Q: What does MACE-MPA-0 (machine-learned potential) give for ZrPdSn [F-43m, no. 216] (-0.75% (111) biaxial strain)?
A: The volume is 21.6 Å³ per atom.
In experiments on unstrained ZrPdSn (F-43m), the volume is 21.05 Å³/atom (diffraction).

Q: What does DFT (PBEsol) give for calcium cyanamide (CaCN2) [R-3m, no. 166] (+1% (0001) biaxial strain)?
A: The volume is 14.5 Å³ per atom.
Experimentally, unstrained CaCN2 (R-3m) has a volume of 14.54 Å³/atom (diffraction).

Task: estimate the GFN1-xTB (tight binding) result for Ga2AlP3 [P3m1, no. 156].
Answer: lowest optical phonon at the zone centre (negative if imaginary) 66.72 cm⁻¹

Q: What does r2SCAN meta-GGA give for a sheet of BiSbSe3?
A: The energy of formation is -0.32 eV per atom.

Q: What does DFT (PBE) give for Ti3V3Tl2C2 [P-4m2]?
A: The energy of formation is -0.25 eV per atom.

Task: estimate the SCAN result for ordered Sn0.75Si0.25O2 [Immm, no. 71] (Immm ordering).
Answer: calculated band gap 2.12 eV

Task: estimate the HSE06@PBE result for GaPSe4 [I-4, no. 82] (-2.4% (001) biaxial strain).
Answer: calculated smallest direct gap 2.800 eV

Task: estimate the RPBE result for Pb2MnHgO4 [P4/mmm, no. 123] (remark: doubtful: the gap is so narrow that the bands may be inverted).
Answer: mean electron mass 0.44 electron masses

Q: What does revPBE give for Au3Ag3Sn2 [Pmm2, no. 25]?
A: The density of states within about 0.2 eV of the Fermi level is 0.310 states/eV per atom.

Task: estimate the DFT (PBEsol) result for Zr2HfCN2 [I4/mmm, no. 139].
Answer: density of states at the Fermi level 0.267 states/eV per atom

Task: estimate the DFT (PBE) result for PtGe [Pm-3m].
Answer: bulk modulus 141 GPa

Q: What does r2SCAN+rVV10 give for a 2D sheet of WSeTe (in-plane strain: +0.5%, biaxial) (remark: doubtful)?
A: The ionization potential is 5.51 eV.